First-principles data

Compound & Space group & System & Theory & Remark & Result & experiment \\
\hline
CaCdBr4 & P2/m & sheet, 3 layers & r2SCAN+D3(BJ)-ATM & - & electron affinity 3.90 eV & - \\
tetragonal PbSe$_5$Sn$_4$ & I4/mmm, tetragonal & (1 1 0) facet, 9.0 Å thick film & HSE03 & - & computed smallest direct gap 0.615 eV & - \\
alpha-Sn & Fd$\bar{3}$m, cubic & (0 0 1) facet, H-terminated 6.5 Å slab & GGA-PBEsol & - & electron affinity 3.87 eV & - \\
tetragonal Ba$_3$In$_2$O$_6$ & I4/mmm, tetragonal & (1 0 1) facet, 12.4 Å thick film & rev-vdW-DF2 & - & computed band gap 0.98 eV & bulk Ba3In2O6 (tetragonal, I4/mmm): band gap 2.8 eV (powder) \\
cubic C$_5$Si$_3$ & P$\bar{4}$3m, cubic & - & revPBE & - & transverse speed of sound in a polycrystal 8.192 km/s; elastic Debye temperature 1271 K & - \\
RbSrCl3 & Cmcm & - & GGA-PBE & - & mean electronic relative permittivity 2.534; long-wavelength refractive index (mean over directions) 1.592 & - \\
orthorhombic SiTi & Cmmm, orthorhombic & - & r²SCAN & - & density of states within about 0.4 eV of the Fermi level 0.555 states/eV per atom & - \\
polar orthorhombic O$_2$Zr & - & (1 0 0) facet, 5.3 Å thick film & r²SCAN & doubtful: the cells may differ in a second way, such as a distortion that only some of them made, so their differences needn't come from the stated change & electron affinity 3.43 eV & O2Zr (phase not stated): electron affinity 2.5 eV \\
trigonal In$_2$SSe & P3m1, trigonal & ultrathin sheet, 3L & PBE+D3 & - & mean electron mass 0.17 electron masses & - \\
orthorhombic LaTe$_6$Y & Amm2, orthorhombic & ultrathin sheet, number of layers: 1 & PBE+D3(BJ) & doubtful & cleavage energy 0.44 J/m² & - \\
orthorhombic Pt$_3$Ta & Pmmn, orthorhombic & (1 0 0) facet, 9.1 Å thick film & GGA-PBEsol & - & computed band gap 0.00 eV & - \\
monoclinic N$_7$Sc$_4$Y$_3$ & C2/m, monoclinic & neutral Y vacancy (site 2 of 2), 42-atom simulation cell & r²SCAN & doubtful: the moment doesn't fit the electron count, so bands are partly filled on this k-mesh & net spin moment of the cell 1.556 μB; largest spin moment on one atom 0.215 μB & - \\
wurtzite GaSb & P6$_3$mc, hexagonal & (10$\bar{1}$0) facet, 3.7 Å thick film & PET-OMat-S (machine-learned potential) & - & surface energy 0.35 J/m² & - \\
monoclinic As$_7$S$_{12}$Sb & Pm, monoclinic & - & GLLB-SC & - & computed band gap 1.59 eV & - \\
body-centered tetragonal In & - & (0 0 1) facet, 6.8 Å thick film & GGA-PBEsol & doubtful: the k-mesh, or the interpolation on it, may be too coarse & density of states within about 0.2 eV of the Fermi level 0.425 states/eV per atom & - \\
WSiGe & Cmmm & Sn substituting for Ge, 12.5% Sn & LDA & - & lattice constant a 4.607 Å; lattice constant b 8.016 Å; lattice constant c 4.600 Å; mean distance from the doped site to its 10 nearest neighbours 2.714 Å; change in volume per atom 2.020 % & - \\
monoclinic AlN$_2$Sc & C2/m, monoclinic & - & RPBE & doubtful: it includes the strain energy of another functional's geometry & energy of formation -1.29 eV per atom & - \\
TaNbN2 & P-6m2 & (11-20) surface, 7.4 Å film & r²SCAN & - & work function 4.38 eV & - \\
rhombohedral Cu$_3$Zn & R$\bar{3}$m, rhombohedral & (11$\bar{2}$0) facet, 7.6 Å thick film & LDA & - & density of states within about 0.2 eV of the Fermi level 0.288 states/eV per atom & - \\
TaWTe4 & P-6m2 & Ga substituting for W, 1 in 4 & rev-vdW-DF2 & - & density of states within about 0.4 eV of the Fermi level 0.640 states/eV per atom & - \\
orthorhombic FeSSe & Pmn2$_1$, orthorhombic & (1 0 0) facet, 3.5 Å thick film & GGA-PBEsol & doubtful & mean distance to the nearest neighbour 2.113 Å; distance between the film's outermost nuclei 2.490 Å; shortest distance between two atoms 2.065 Å & - \\
monoclinic GeN$_8$Si$_5$ & Pm, monoclinic & - & HSE06@PBE & - & computed widest gap near the Fermi level 5.516 eV; computed gap between filled and empty levels 5.516 eV & - \\
orthorhombic N$_4$NbZr$_3$ & Cmmm, orthorhombic & C on the N site (next to 1 Nb and 5 Zr), on 1 of 16 sublattice sites & PW91 & doubtful: it includes the strain energy of another functional's geometry & substitution energy 1.63 eV & - \\
monoclinic AsGa$_6$Sb$_5$ & Cm, monoclinic & - & r²SCAN & - & volume 27.8 Å³ per atom & - \\
tetragonal NbP & I4$_1$md, tetragonal & neutral Li at an interstitial site, supercell size: 36 atoms, chemical potential limit: P-rich & r²SCAN & doubtful: it includes the strain energy of another functional's geometry & defect formation energy 1.17 eV & - \\
hexagonal MoS$_4$W & P$\bar{6}$m2, hexagonal & Sb on the Mo site, on 1 of 4 sublattice sites & r2SCAN+D3(BJ) & - & substitution energy 5.72 eV & - \\
MoSi2-type Ti$_2$Zn & - & neutral Ti vacancy, 27-atom simulation cell & GGA-PBE & - & mean outward shift of the defect site's first shell of neighbours -0.059 Å; largest shift of a host atom 0.235 Å & - \\
LaFeSi & P4/nmm & (100) surface, 12.1 Å film & GGA-PBE & doubtful: it includes the strain energy of another functional's geometry & surface energy 1.36 J/m² & - \\
tetragonal CoGa$_5$Lu & P4/mmm, tetragonal & Sn on the Ga site (3-fold site), on 1 of 20 sublattice sites & GGA-PBE & - & density of states within about 0.4 eV of the Fermi level 0.360 states/eV per atom & - \\
monoclinic Mg$_3$Mn$_2$O$_5$ & C2/m, monoclinic & neutral O vacancy (next to 2 Mg and 4 Mn), 30-atom simulation cell & GGA-PBEsol & not the ground state & net spin moment of the cell 28.07 μB; largest spin moment on one atom 4.348 μB & - \\
trigonal CIn$_2$S & P3m1, trigonal & (11$\bar{2}$0) facet, 7.6 Å thick film & GGA-PBE & - & surface energy 0.73 J/m² & - \\
trigonal NbSSe$_3$Ta & P3m1, trigonal & neutral S vacancy, 24-atom simulation cell & LDA & doubtful & density of states within about 0.4 eV of the Fermi level 0.562 states/eV per atom & - \\